compound & symmetry & system & theory & remark & result & observed \\
\hline
MoNbTi$_2$N$_4$ & P3m1 & - & TPSS & doubtful: it includes the strain energy of another functional's geometry & energy of formation -1.2 eV per atom & - \\
MnP-type CrP & Pnma & -3% biaxial strain in the (100) plane & PET-OMat-S (machine-learned potential) & - & volume 12 Å³ per atom & unstrained CrP (Pnma): volume 12.47 Å³/atom (diffraction) \\